DFT results

With GGA-PBEsol, we obtain for the (001) surface of LaIrGe [P213] (12.9 Å film) a WF of 3.57 eV.
Calculations on Co₅GaAl₄(110) [P4/mmm] (slab thickness = 4.0 Å) with GGA-PBEsol yield a WF of 4.73 eV.
With rev-vdW-DF2, we obtain for the (10-10) surface of Sc3RhIn3Sn2 [P-62m] (19.0 Å film) a WF of 4.00 eV.
Measurements on V (Im-3m) find a work function of 4.3 eV. With DFT-LDA, we obtain for the (0001) surface of V [Im-3m] (10.6 Å film) a WF of 4.20 eV.
Calculations on Ba₅Zn₄Ga(101) [P4/mmm] (slab thickness = 11.7 Å) with HSE06 hybrid DFT yield a WF of 2.74 eV.
Calculations on Pd₂AuSn₄(101̄1) [R3̄m] (slab thickness = 3.7 Å) with optPBE-vdW yield a WF of 4.42 eV.
Calculations on Ba₂Ag₆In(101̄0) [P3̄m1] (slab thickness = 10.9 Å) with GGA-PBEsol yield a WF of 2.47 eV.
With SOGGA, we obtain for V₃Cr₂Al₂(101̄1) [R3̄m] (slab thickness = 14.3 Å) (remark: doubtful) a WF of 4.28 eV.
Calculations on HfPd₄Au₄(001) [I4/mmm] (slab thickness = 3.9 Å) with BEEF-vdW yield a WF of 5.07 eV.
With r2SCAN-L, we obtain for the (100) surface of Sc2Zn [Pnma] (12.3 Å film) a WF of 2.92 eV.
Calculations on Sc₃As₂S(010) [Immm] (slab thickness = 5.3 Å) with r2SCAN meta-GGA (remark: doubtful) yield a WF of 3.49 eV.
Calculations on Y₃Cu₂In₃(101̄0) [P6̄2m] (slab thickness = 12.9 Å) with r2SCAN meta-GGA yield a WF of 3.42 eV.